DFT results

Experiment gives NbN (P63/mmc) a volume of 10.55 Å³/atom (diffraction). At the PBEsol level, δ′-NbN (P63/mmc) shows a volume of 10 Å³ per atom.

According to PBEsol, Os4Si3Ge (R3) (on the lattice of V4Si3Ge) (remark: without LO-TO splitting) has a highest zone-center phonon frequency of 479 cm⁻¹.

In experiments on MoSe2 (P63/mmc), the density is 6.9 g/cm³. At the PBEsol level, molybdenum diselenide (MoSe2) (Pa-3, no. 205) shows a density of 7.115 g/cm³, a mean distance to the nearest neighbour of 2.556 Å, a lattice constant a of 6.189 Å and a mean distance from Mo to its 6 nearest neighbours of 2.556 Å.

According to HSE06, BaCaLi2Zn2 (P-3m1) has a volume of 29 Å³ per atom.

At the PBEsol level, Zn3BaSi (I4mm, no. 107) shows a density of states within about 0.2 eV of the Fermi level of 0.410 states/eV per atom, a shear modulus (Hill average) of 38.32 GPa, a Young's modulus (Hill average) of 95.23 GPa, an elastic constant C11 of 114.2 GPa, an elastic constant C12 of 23.55 GPa and an elastic constant C13 of 48.14 GPa.

According to DD-RSH-CAM, LaAcNa2Se4 (P2/m, no. 10) has a calculated band gap of 3.4 eV.

According to r2SCAN, Al2Ru3W (P4/mmm, no. 123) ((100) in-plane biaxial strain of -1%) (remark: without LO-TO splitting) has a highest zone-center phonon frequency of 379 cm⁻¹.

At the PBEsol level, Al3In2CuSc3 (P-62m, no. 189) shows a density of states within about 0.2 eV of the Fermi level of 0.525 states/eV per atom, a shear modulus (Hill average) of 46.40 GPa, a Young's modulus (Hill average) of 118.2 GPa, an elastic constant C11 of 130.3 GPa, an elastic constant C12 of 63.79 GPa and an elastic constant C13 of 65.89 GPa.

According to PBEsol, VBaO2 (R-3m, no. 166) (remark: not the ground state) has a formation energy of -2.0 eV per atom.

According to SCAN+rVV10, Fe2CaSi2 (I4/mmm, no. 139) (under uniaxial strain of +2% in the [100] direction, other dimensions fixed) has a net magnetic moment of 0.8 μB per atom.

At the r2SCAN level, Zr2TiIr2In3 (Amm2) (remark: doubtful) shows a density of states within about 0.2 eV of the Fermi level of 0.292 states/eV per atom.

According to r2SCAN, InTlCuAgS4 (I-4, no. 82) (fixed AgCuTlInSe4 cell) has a lowest optical phonon at the zone centre (negative if imaginary) of 39.10 cm⁻¹.

At the PET-MAD-S 1.6 (machine-learned potential) level, Ir4Cu5Pd (P2/m) shows a formation energy of 0.0 eV per atom.

According to HSE06, β-Sn (I41/amd) (+1% uniaxial strain along [100]) has a lowest optical phonon at the zone centre (negative if imaginary) of 46.32 cm⁻¹.

At the BLYP level, W2CSi (Pmn21, no. 31) shows a density of states within about 0.2 eV of the Fermi level of 0.483 states/eV per atom.

According to HSE06, Li4Br2IClF4 (Amm2, no. 38) has a calculated band gap of 2.1 eV.

At the MS-PBEl level, Sn7Si (R3m, no. 160) ((11-20) in-plane biaxial strain of +0.75%) shows a density of states within about 0.2 eV of the Fermi level of 0.062 states/eV per atom.

According to PET-MAD-S 1.6 (machine-learned potential), Ag2PbSe2 (P-3m1, no. 164) has a volume of 25 Å³ per atom.

According to PBEsol, Hf3SiO8 (P-43m, no. 215) has a shear modulus (Hill average) of 100.3 GPa, a Young's modulus (Hill average) of 265.9 GPa, an elastic constant C11 of 420.9 GPa, an elastic constant C12 of 170.9 GPa and an elastic constant C44 of 86.52 GPa.

Experimentally, unstrained SnPbS2 (teallite, Pnma) has a density of 6.36 g/cm³ (measured specific gravity). According to r2SCAN, SnPbS2 (R-3m, no. 166) ((0001) in-plane biaxial strain of +1%) has a lattice constant a of 4.211 Å, a lattice constant c of 20.20 Å, a density of 6.264 g/cm³, a mean distance to the nearest neighbour of 2.942 Å, a shortest distance from Sn to its first shell of neighbours of 2.926 Å and a longest distance from Sn to its first shell of neighbours of 2.926 Å.

At the revTPSS level, B2Al4N5P (P3m1) shows a volume of 10 Å³ per atom.

According to SOGGA, CdNa2Cl2Br2 (I4/mmm, no. 139) has a mean electron effective mass of 0.39 electron masses.

According to HSE06, SnHgAgCuS4 (I-4, no. 82) has a calculated band gap of 0.9 eV.

According to optB88-vdW, PbTi2 (Cmcm, no. 63) has a density of states within about 0.2 eV of the Fermi level of 1.231 states/eV per atom.